Computed values

* rhombohedral Mn3FeSi4 (R3, #146): DFT (PBE) density of states within about 0.2 eV of the Fermi level 0.738 states/eV per atom, spin polarisation near the Fermi level -46.65 %, largest spin moment on one atom 0.948 μB
* rhombohedral CdHfBi2 (R-3m, #166): DFT (PBEsol) volume 27.0 Å³ per atom
* ScInSiS (P3m1): vdW-DF-cx (remark: doubtful) density of states within about 0.2 eV of the Fermi level 0.196 states/eV per atom
* Sc5InN6 (Cmmm), -0.75% biaxial strain in the (100) plane: PET-OMAD-S (machine-learned potential) energy relative to the unstrained cell 1.762 meV/atom, mean in-plane stress, positive in tension -3.330 GPa
* In2GaAlO6 (R3), +2% uniaxial strain along [0001]: DFT (PBE) (remark: doubtful) hole mass (harmonic mean over directions) 1.654 m_e
* orthorhombic Fe2Co2PtNi7 (Pmm2, #25), +4.5% biaxial strain parallel to (001): DFT (PBE) magnetic moment 1.14 μB per atom
* monoclinic Ag3NbO4 (C2/c, #15): MACE-MPA-0 (machine-learned potential) bulk modulus 36 GPa
* tetragonal Sr2HfRuO6 (P4/mmm, #123), external pressure of 5 GPa: DFT (PBE) change in volume -2.779 %
* MgO (Fm-3m), +1.5% uniaxial strain along [110], other dimensions held: HSE06 hybrid DFT theoretical smallest direct gap 5.987 eV; vs experiment: unstrained MgO (rock-salt, Fm-3m): band gap = 7.8 eV (approximate)
* Zn6Sb3BrCl2 (P31m): r2SCAN+D3(BJ) density of states within about 0.4 eV of the Fermi level 0.135 states/eV per atom
* Hf2Ti3CN4 (R-3m): r2SCAN meta-GGA theoretical band gap 0.00 eV
* Pd (Fm-3m), +1% uniaxial strain along [111]: r2SCAN meta-GGA theoretical band gap 0.00 eV; vs experiment: unstrained Pd (Fm-3m): band gap = 0 eV (a metal, no gap)
* monoclinic Y2In3BN6 (Cm, #8): PET-MAD-S 1.6 (machine-learned potential) (remark: without LO-TO splitting) highest zone-center phonon 1380 cm⁻¹
* InGaAlSb3 (P3m1): DFT (PBE) bulk modulus 43 GPa
* Sr2NiMoO6 (Fm-3m): DFT (PBEsol) volume 11.9 Å³ per atom; vs experiment: Sr2NiMoO6 (I4/m): volume = 12.16 Å³/atom (diffraction)
* monoclinic PtNiSi2 (Pm, #6): DFT (PBEsol) lattice constant a 7.847 Å, lattice constant b 3.484 Å, lattice constant c 7.873 Å, density 9.601 g/cm³, mean distance to the nearest neighbour 2.329 Å, β of the conventional cell 95.03 °